Computed values

| Crystal | Space group | Theory | Formation energy [eV per atom] | experimental value |
|---|---|---|---|---|
| Ba4Hf3O10 | I4/mmm | DFT (r2SCAN) | -3.6 | - |
| Ti4Ni2O | Fd-3m | DFT (r2SCAN) | -1.1 | - |
| copper(II) titanate | P-1 | r2SCAN+U | -2.3 | - |
| TlFeF6 | R-3 | hybrid DFT (HSE06) | -2.3 | - |
| Cu3Cr4Te8 | Imm2 | DFT (r2SCAN) | -0.4 | - |
| Sc3SiC | P4/mbm | DFT (r2SCAN) | -0.8 | - |
| In4SbAs3 | P-43m | r2SCAN+rVV10 | -0.3 | - |
| γ''-NbNi3 | I4/mmm | DFT (r2SCAN) | -0.3 | NbNi3 (Pmmn): formation enthalpy = -130 kJ/mol (give or take 0.049, by calorimetry) |
| Zr4GaGe7 | Pmm2 | DFT (r2SCAN) | -0.6 | - |
| PrIr3B2 | P6/mmm | DFT (r2SCAN) | -0.7 | - |
| CdGaPS | P3m1 | DFT (r2SCAN) | -0.6 | - |
| TiCrMn | Amm2 | DFT (r2SCAN) | 0.0 | - |
| Sc4Sb3Te | Pm-3m | r2SCAN+rVV10 | -1.2 | - |
| Sn2Te5 | C2/m | DFT (r2SCAN) | -0.1 | - |
| PbSnTe2 | R-3m | DFT (r2SCAN) | -0.4 | - |
| quadruple perovskite calcium copper titanium oxide | - | r2SCAN+U | -2.6 | - |
| CaZrGe2O7 | C2 | DFT (r2SCAN) | -2.7 | - |
| ZnHfTe | P4/nmm | DFT (r2SCAN) | -0.4 | - |
| HfPdAu2 | Pmmn | DFT (r2SCAN) | -0.6 | - |
| Sc6Co2H | P21/c | DFT (r2SCAN) | -0.2 | - |
| CaTi2O5 | Pmmn | hybrid DFT (HSE06) | -3.3 | - |
| BaH(OH) | P4/nmm | DFT (r2SCAN) | -1.5 | - |
| MnP-type MoAs | Pnma | DFT (r2SCAN) | -0.3 | - |
| Bi24Ta2O41 | P222 | DFT (r2SCAN) | -1.5 | - |
| NiSi3P4 | I-42m | r2SCAN+rVV10 | -0.3 | - |
| YCCl | C2/m | rev-vdW-DF2 | -1.4 | - |
| CaGdPd2As2 | P63/mmc | DFT (r2SCAN) | -1.2 | - |
| RbHg3Br7 | C2/m | r2SCAN+rVV10 | -0.8 | - |
| Na2CuP | Cmcm | r2SCAN+rVV10 | -0.4 | - |
| Sc3Bi2Se | P-3m1 | DFT (r2SCAN) | -1.1 | - |
| BaCa6Mg6 | R3m | DFT (r2SCAN) | 0.0 | - |
| SnVO4 | Cmmm | DFT (r2SCAN) | -2.2 | - |